Calculated properties

triclinic SnCoCl2F4 [P-1] by DFT-PBEsol -> magnetic moment 0.38 μB per atom
triclinic SnInLiTe3Se [P1] by PBE0-1/3 -> computed band gap 3.09 eV
rhombohedral Sn3GeSi [R3m], under +3.6% shear between [1-100] and [0001] by MACE-MPA-0 (machine-learned potential) -> energy relative to the unstrained cell 1.445 meV/atom, shear stress 0.429 GPa
orthorhombic Al2GaN3 [Imm2], +2% (001) biaxial strain by PET-MAD-S 1.6+D3(BJ) (machine-learned potential) -> energy relative to the unstrained cell 7.358 meV/atom, mean in-plane stress, positive in tension 5.395 GPa
MgCN2 [R-3m], +0.75% shear strain between [11-20] and [1-100] by DFT-r2SCAN -> lowest optical phonon at the zone centre (negative if imaginary) 258.9 cm⁻¹, mean electronic relative permittivity 3.208, long-wavelength refractive index (mean over directions) 1.791
trigonal Zn2YCaGe2 [P-3m1] by DFT-PBEsol -> bulk modulus 67 GPa
Ag5Cu3 [P4/mmm], +1.5% uniaxial strain along [110] by DFT-HSE06 -> density of states within about 0.2 eV of the Fermi level 0.228 states/eV per atom, energy relative to the unstrained cell 0.969 meV/atom, uniaxial stress, positive in tension 1.212 GPa
orthorhombic MoWSiGe3 [Amm2] by SCAN -> density of states within about 0.2 eV of the Fermi level 0.113 states/eV per atom
In4As3P [Cm] by DFT-r2SCAN -> mean distance from P to its 4 nearest neighbours 2.584 Å, mean distance from As to its 4 nearest neighbours 2.636 Å
D019 MoRh3 [P63/mmc] by DFT-r2SCAN -> lattice constant a 5.461 Å, lattice constant c 4.336 Å, density 12.00 g/cm³, mean distance to the nearest neighbour 2.680 Å; vs measured: a = 5.456, c = 4.35 Å
tetragonal K3CsTe2 [P-4m2] by DFT-PBEsol -> hole mass (harmonic mean over directions) 1.916 m_e, shear modulus (Hill average) 5.35 GPa, Young's modulus (Hill average) 14.15 GPa, elastic constant C11 20.73 GPa, elastic constant C12 10.31 GPa
ScGaN2 [P-3m1] by DFT (LDA) (remark: doubtful: it includes the strain energy of another functional's geometry) -> formation energy -1.33 eV per atom